Calculated properties

Formula & Symmetry & Case & Theory & Remark & Result & experiment \\
\hline
SnGe2SeTe2 & P3m1 & - & LDA & - & theoretical widest gap near the Fermi level 0.443 eV; theoretical gap between filled and empty levels 0.443 eV & - \\
NaCdSb & Pnma & Te substituting for Sb, 12.5% Te & r²SCAN & - & theoretical widest gap near the Fermi level 0.294 eV; theoretical gap between filled and empty levels 0.000 eV & - \\
α-Si3N4 & - & S-for-N substitution (site 4 of 4), substitution level 1/16 & MS2 & - & theoretical widest gap near the Fermi level 4.399 eV; theoretical gap between filled and empty levels 0.000 eV & undoped Si3N4 (P31c): optical gap = 5.6 eV (powder, diffuse reflectance edge) \\
TiSiC2 & R3m & - & LDA & - & theoretical widest gap near the Fermi level 1.258 eV; theoretical gap between filled and empty levels 1.258 eV & - \\
GaAl5P6 & Pm & neutral native P interstitial, 24-atom simulation cell & PBEsol & - & theoretical widest gap near the Fermi level 0.242 eV; theoretical gap between filled and empty levels 0.000 eV & - \\
Hf3Zr3N4O6 & Cm & neutral vacancy on the O sublattice (site 2 of 6), 32-atom simulation cell & HSE06 & - & theoretical widest gap near the Fermi level 2.083 eV; theoretical gap between filled and empty levels 1.721 eV & - \\
WMoSe3Te & P3m1 & - & HSEsol & - & theoretical widest gap near the Fermi level 1.085 eV; theoretical gap between filled and empty levels 1.085 eV & - \\
InGaN2 & P3m1 & neutral vacancy on the Ga sublattice (site 1 of 2), biaxially strained by +1.5% in the (0001) plane (ordered-cell indices), supercell of 32 atoms & PBEsol & doubtful: the moment doesn't fit the electron count, so bands are partly filled on this k-mesh & theoretical widest gap near the Fermi level 0.230 eV; theoretical gap between filled and empty levels 0.000 eV & In0.5Ga0.5N (alloy, wurtzite, P63mc): band gap = 1.75 eV (film, 295 K, optical absorption) \\
CdZnSeTe & R3m & In-for-Zn substitution, substitution level 1/7 & PBEsol & - & theoretical widest gap near the Fermi level 0.522 eV; theoretical gap between filled and empty levels 0.000 eV & - \\
Zn2GeSiN4 & Pc & neutral vacancy on the Si sublattice, 32-atom simulation cell & PBE & doubtful: the moment doesn't fit the electron count, so bands are partly filled on this k-mesh & theoretical widest gap near the Fermi level 1.930 eV; theoretical gap between filled and empty levels 0.000 eV & - \\
W2SSe3 & P3m1 & neutral vacancy on the Se sublattice (site 3 of 3), 24-atom simulation cell & PBE & - & theoretical widest gap near the Fermi level 0.252 eV; theoretical gap between filled and empty levels 0.252 eV & - \\
Ga5AlAs6 & P3m1 & neutral native Al interstitial, 36-atom simulation cell & LDA & - & theoretical widest gap near the Fermi level 0.381 eV; theoretical gap between filled and empty levels 0.000 eV & - \\
SnSi5C6 & P3m1 & Al substituting for Sn, 1 in 4 & PBE+D3(BJ) & - & theoretical widest gap near the Fermi level 0.969 eV; theoretical gap between filled and empty levels 0.000 eV & - \\
proustite Ag3AsS3 & - & neutral vacancy on the Ag sublattice, 28-atom simulation cell & PBEsol & - & theoretical widest gap near the Fermi level 1.044 eV; theoretical gap between filled and empty levels 0.000 eV & undoped Ag3AsS3 (R3c): optical gap = 2.01 eV (with the transitions taken as indirect, at an unstated temperature, from a Tauc plot) \\
Ga2InP3 & P3m1 & Si-for-Ga substitution (site 1 of 2), substitution level 1/8 & LDA & doubtful & theoretical widest gap near the Fermi level 0.520 eV & - \\
ScCdInO4 & R3m & neutral native Cd interstitial, 28-atom simulation cell & HSE06 & - & theoretical widest gap near the Fermi level 1.598 eV; theoretical gap between filled and empty levels 1.028 eV & - \\
GaSe & - & neutral vacancy on the Ga sublattice in a sheet, 36-atom simulation cell & HSE06 & - & theoretical widest gap near the Fermi level 1.357 eV; largest spin moment on one atom 0.040 μB & - \\
SnGeSSe & R3m & - & PBE & - & theoretical widest gap near the Fermi level 0.366 eV; theoretical gap between filled and empty levels 0.366 eV & - \\
AlIn3P4 & P-43m & Hg-for-Al substitution, substitution level 1/4 & r²SCAN & - & theoretical widest gap near the Fermi level 1.376 eV; theoretical gap between filled and empty levels 0.000 eV & AlIn3P4 (alloy, P63mc): band gap = 2.05 eV (nanostructure, 300 K, cathodoluminescence) \\
Pb2SnO4 & P42/mbc & Bi substituting for Sn, 1 in 4 & PBE & - & theoretical widest gap near the Fermi level 1.321 eV; theoretical gap between filled and empty levels 0.000 eV & - \\
Ga3AlP4 & Amm2 & - & PBEsol & - & theoretical widest gap near the Fermi level 1.467 eV; theoretical gap between filled and empty levels 1.467 eV & - \\
Hf2GeSiO8 & I-4m2 & neutral native O interstitial, 48-atom simulation cell & HSE06@PBE & - & theoretical widest gap near the Fermi level 6.508 eV; theoretical gap between filled and empty levels 6.508 eV & - \\
Li5Cl3Br2 & R-3m & - & HSE06@PBE & - & theoretical widest gap near the Fermi level 6.587 eV; theoretical gap between filled and empty levels 6.587 eV & - \\
W3MoS8 & Pmm2 & - & HSE06 & - & theoretical widest gap near the Fermi level 1.382 eV; theoretical gap between filled and empty levels 1.382 eV & Mo0.25W0.75S2 (alloy, P63/mmc): band gap = 2.27 eV (1 layer, 300 K, scanning tunnelling spectroscopy) \\
Mg5ZnCdSe7 & Imm2 & - & HSE06@PBE & - & theoretical widest gap near the Fermi level 1.078 eV; theoretical gap between filled and empty levels 1.078 eV & - \\
Ge3N4 & I-43d & - & HSE06@PBE & - & theoretical widest gap near the Fermi level 2.862 eV; theoretical gap between filled and empty levels 2.862 eV & - \\
B4 MgO & - & - & PBE & - & theoretical widest gap near the Fermi level 3.121 eV; theoretical gap between filled and empty levels 3.121 eV & MgO (Fm-3m): band gap = 7.67 eV (ground-state structure, not zinc-blende; at Γ) \\
CuInSSe & R3m & Pb-for-In substitution, substitution level 1/7 & PBEsol+U & - & theoretical widest gap near the Fermi level 0.364 eV; theoretical gap between filled and empty levels 0.000 eV & undoped CuInSSe (I-42d): band gap = 1.25 eV (powder, diffuse reflectance) \\
B2AsSb & R3m & S-for-As substitution, substitution level 1/16 & PBEsol & - & theoretical widest gap near the Fermi level 0.440 eV; theoretical gap between filled and empty levels 0.000 eV & - \\
Rb4TiSe4 & P-43m & neutral native Rb interstitial, 36-atom simulation cell & HSE06 & - & theoretical widest gap near the Fermi level 1.763 eV; theoretical gap between filled and empty levels 0.628 eV; net spin moment of the cell 1 μB; largest spin moment on one atom 0.217 μB & - \\
Si3Ge3N8 & Pm & Al-for-Ge substitution (site 3 of 3), dopant: Al, 16.7% & PBE+D3(BJ) & doubtful: the moment doesn't fit the electron count, so bands are partly filled on this k-mesh & theoretical widest gap near the Fermi level 3.309 eV; theoretical gap between filled and empty levels 0.000 eV & - \\
t-HfO2 & - & - & mBJ & - & theoretical widest gap near the Fermi level 6.404 eV; theoretical gap between filled and empty levels 6.404 eV & HfO2 (phase not stated): band gap = 5.9 eV \\